Calculated properties

PET-OMat-S (machine-learned potential) predicts that Sn3Pb3S2Se4 (C2) (-0.5% biaxial strain in the (010) plane) (remark: without LO-TO splitting) has a top zone-centre optical mode of 190 cm⁻¹.

PBEsol gives In2S2Te (Immm) (remark: without LO-TO splitting) a top zone-centre optical mode of 282 cm⁻¹.

r²SCAN predicts that tetragonal zircon BiVO4 (I41/amd) (+1.5% uniaxial strain along [001]) (remark: without LO-TO splitting) has a top zone-centre optical mode of 874 cm⁻¹. Experimentally, unstrained BiVO4 (I41/amd) has a highest zone-centre phonon of 858 cm⁻¹ (Raman).

r²SCAN gives InAl3SbAs3 (P3m1) (-3% biaxial strain in the (10-10) plane) (remark: without LO-TO splitting) a top zone-centre optical mode of 392 cm⁻¹.

HSE06 predicts that CoPdAs (F-43m) (on the lattice of RuPdAs) (remark: doubtful: the cells may be in different spin or electronic states, so their differences needn't come from the stated change; without LO-TO splitting) has a top zone-centre optical mode of 227 cm⁻¹.

PBEsol predicts that chalcopyrite zinc silicon nitride (-1.2% biaxial strain in the (001) plane) (remark: without LO-TO splitting) has a top zone-centre optical mode of 894 cm⁻¹.

r²SCAN predicts that CsKH2I4 (I422) (at 2 GPa) (remark: without LO-TO splitting) has a top zone-centre optical mode of 849 cm⁻¹.

PBEsol+D3 gives germanium tetrafluoride (GeF4) (I-43m) (remark: without LO-TO splitting) a top zone-centre optical mode of 765 cm⁻¹.

BEEF-vdW predicts that CaAuAs (P63mc) (remark: without LO-TO splitting) has a top zone-centre optical mode of 207 cm⁻¹.

PBEsol gives In3Al2P2Sb3 (R3m) (remark: without LO-TO splitting) a top zone-centre optical mode of 402 cm⁻¹.

HISS predicts that Ta2WO8 (Cm) (remark: without LO-TO splitting) has a top zone-centre optical mode of 1042 cm⁻¹.

vdW-DF2 gives Ta2W2Ru (I4/mmm) (remark: without LO-TO splitting) a top zone-centre optical mode of 186 cm⁻¹.

HSE06 predicts that MgYCu2 (Fm-3m) (remark: without LO-TO splitting) has a top zone-centre optical mode of 227 cm⁻¹.

MACE-MPA-0 (machine-learned potential) gives TaRu2In (Fm-3m) (remark: without LO-TO splitting) a top zone-centre optical mode of 231 cm⁻¹.

PET-OMat-S (machine-learned potential) predicts that MgIr3 (Imm2) (at 6 GPa) (remark: without LO-TO splitting) has a top zone-centre optical mode of 354 cm⁻¹.

PET-OMat-S (machine-learned potential) gives Ni6SnAs (P4/mmm) (remark: without LO-TO splitting) a top zone-centre optical mode of 268 cm⁻¹.

PET-OMat-S+D3(BJ) (machine-learned potential) predicts that phosphorus (P) (R-3m) (at 6 GPa) (remark: without LO-TO splitting) has a top zone-centre optical mode of 558 cm⁻¹. As measured, P (orthorhombic A17 black phosphorus, Cmce) at ambient pressure has a highest zone-centre phonon of 467 cm⁻¹ (Raman).

MACE-MPA-0 (machine-learned potential) predicts that TiAg3 (P63/mmc) (-2% biaxial strain in the (0001) plane) (remark: without LO-TO splitting) has a top zone-centre optical mode of 194 cm⁻¹.

PET-OMAD-S (machine-learned potential) gives ScAl2 (P6/mmm) (remark: without LO-TO splitting) a top zone-centre optical mode of 378 cm⁻¹.

PBEsol gives Cs2LiInF6 (P-3m1) (remark: without LO-TO splitting) a top zone-centre optical mode of 504 cm⁻¹.

r²SCAN gives SrAg2GeS2Se2 (C2) (remark: without LO-TO splitting) a top zone-centre optical mode of 380 cm⁻¹.

PBEsol predicts that Co3Ag2Ni (C2/m) (remark: without LO-TO splitting) has a top zone-centre optical mode of 263 cm⁻¹.

PBEsol predicts that ZrTiGe2O8 (Immm) (at 5 GPa) (remark: without LO-TO splitting) has a top zone-centre optical mode of 833 cm⁻¹.

optPBE-vdW gives Al4P3Sb (Amm2) (remark: without LO-TO splitting) a top zone-centre optical mode of 416 cm⁻¹.